Computed values

With AM05, we obtain for Li2I3 (R-3c) an electronic density of states near the Fermi level (within about 0.2 eV) of 0.980 states/eV per atom. With PBE+D3(BJ), we obtain for V4SSe7 (P3m1) (on the lattice of Nb4SSe7) an avg. NN distance r_NN of 2.497 Å and an average nearest-neighbor distance at the 6-coordinate V site of 2.504 Å. Calculations on SnTiSr2O6 (I4/m) (ε_[100] = -0.8%, uniaxial) with r²SCANh yield a calculated bandgap of 4.5 eV. With PET-OMat-S (machine-learned potential), we obtain for In2TeS (R-3m) an isotropic shear modulus μ (Hill approximation) of 12.73 GPa, a Young's modulus (Voigt–Reuss–Hill average) of 35.00 GPa, an elastic modulus C11 of 68.74 GPa, an elastic modulus C12 of 42.48 GPa, an elastic modulus C13 of 36.99 GPa and an elastic modulus C33 of 54.29 GPa. Calculations on Pt2Fe3 (P4/mmm) with GGA-PBE yield a net magnetic moment μ of 1.8 μB per atom. Measurements on Al2GaN3 (alloy, P63mc) find a band gap of 4.87 eV (film, optical transmittance and reflectance). With revPBE, we obtain for Al2GaN3 (P3m1) a calculated smallest direct gap of 2.803 eV. Calculations on chalcopyrite InCuSe2 (uniaxial strain ∥ [001]: +2%, transverse dimensions constant) with PET-OMAD-S (machine-learned potential) yield an energy difference ΔE with respect to the unstrained lattice of 2.205 meV/atom and a uniaxial tensile stress (negative in compression) of 1.463 GPa. Calculations on GaAlCu2O4 (P-3m1) with GGA-PBEsol yield a formation energy from the elements of -1.8 eV per atom. With GGA-PBEsol, we obtain for AlSc2YN4 (P2/m) an a-axis lattice constant of 5.505 Å, a unit-cell edge length b of 3.180 Å, a unit cell dimension c of 5.543 Å, a crystal density of 4.765 g/cm^3, an avg. NN distance r_NN of 2.212 Å and an interaxial angle β in the conventional cell of 109.9 degrees. With PET-OMat-S (machine-learned potential), we obtain for zinc-blende SiGe (F-43m) (at p = 2 GPa) a volume per atom of 21 A^3/atom. Calculations on ZnPb3SeTe3 (R3m) with GGA-PBE yield a volume per atom of 40 A^3/atom. With GGA-PBE, we obtain for InTaScC (P-6m2) an electronic density of states near the Fermi level (within about 0.4 eV) of 0.363 states/eV per atom. Calculations on Cu4SbAs (P4mm) (biaxially strained by +2.25% in the (001) plane) with GGA-PBE yield a calculated bandgap of 0.0 eV. With rev-vdW-DF2, we obtain for Ge2BiScS5 (P3m1) (at the lattice parameters of Ge2BiGaS5) a calculated bandgap of 0.7 eV. Calculations on BVO4 (Cmmm) (at p = 15 GPa) with GGA-PBEsol yield an electronic density of states near the Fermi level (within about 0.2 eV) of 0.135 states/eV per atom. With PBE+D3(BJ), we obtain for Mo3WS4Se4 (Cm) a calculated smallest direct gap of 1.304 eV.